DFT results

Zn2SSe [P3m1] by PBE → volume 21.9 Å³/atom
Ge [P4₃2₁2], -1.2% axial strain in the [110] direction by CHGNet 0.3.0 (machine-learned potential) (remark: doubtful: it relaxed to a cell whose proportions differ from the given one's by over 8%) → volume 20.9 Å³/atom; vs measured: unstrained Ge (P43212): volume 20.45 Å³/atom (diffraction)
HgPtO2 [R-3m] by PBEsol (remark: doubtful: it relaxed to a cell whose proportions differ from the given one's by over 8%) → volume 14.1 Å³/atom
ordered Ge₁.₅Si₁.₅N₄ [Pm], under biaxial strain of +2.4% in the (100) plane by MACE-MPA-0 (machine-learned potential) → volume 11.9 Å³/atom
CrO₃ [Ama2] by r²SCAN+rVV10 → volume 13.7 Å³/atom; vs measured: volume 14.71 Å³/atom (diffraction)
SrCd₂As₂ [P3̄m1] by PBE → volume 26.5 Å³/atom
ordered Sn₀.₂₅Si₀.₂₅Ge₀.₅ [C2/m], under biaxial strain of -2% in the (001) plane by PBE → volume 25.0 Å³/atom
B33 ZrNi by PET-OMAD-S (machine-learned potential) → volume 16.1 Å³/atom; vs measured: volume 16.65 Å³/atom (diffraction)
ordered FeS₀.₂₅Te₀.₇₅ [Amm2] by PBE+D3(BJ) → volume 19.3 Å³/atom
AgNbP₂ [R3̄m] by PET-MAD-S 1.6 (machine-learned potential) (remark: doubtful: it relaxed to a cell whose proportions differ from the given one's by over 8%) → volume 17.7 Å³/atom
MgZnGeO₄ [Imma], +2% axial strain in the [100] direction by MACE-MPA-0 (machine-learned potential) → volume 11.1 Å³/atom
ordered HgS₀.₅Se₀.₅ [P4̄m2] by r2SCAN → volume 28.0 Å³/atom
ordered Cd₀.₅Zn₀.₅Se [P6₃mc], under biaxial strain of +3% in the (0001) plane by PET-OMat-S (machine-learned potential) → volume 27.8 Å³/atom
InGaS2 [P-3m1], -1.5% biaxial strain in the (0001) plane by PBE+D3(BJ) → volume 23.3 Å³/atom
Ba₂TiNbO₆ [P4/mmm], under biaxial strain of -2% in the (001) plane by PET-OMat-S (machine-learned potential) → volume 13.4 Å³/atom
ordered Mg₀.₂₅Zn₀.₇₅O [Cc], under biaxial strain of -1% in the (001) plane by r2SCAN → volume 11.7 Å³/atom
ZrWO₅ [I4mm], pressure: 10 GPa by LDA → volume 16.2 Å³/atom
B11 TiCu by EAM (force field) → volume 14.8 Å³/atom; vs measured: volume 14.22 Å³/atom (diffraction)
Be₁₂Zr [I4/mmm] by PBEsol → volume 9.0 Å³/atom
CsCl-type RuSi [Pm3̄m] by RPBE → volume 12.8 Å³/atom
WVS2Se2 [P3m1] by PBE+D3(BJ) → volume 18.2 Å³/atom
InGa₄AlAs₆ [P3m1] by GFN1-xTB (tight binding) → volume 23.9 Å³/atom
Pb₄SiC₃ [P3m1] by rev-vdW-DF2 → volume 21.1 Å³/atom
MoW2NbC4 [Pmm2] by PBE → volume 10.8 Å³/atom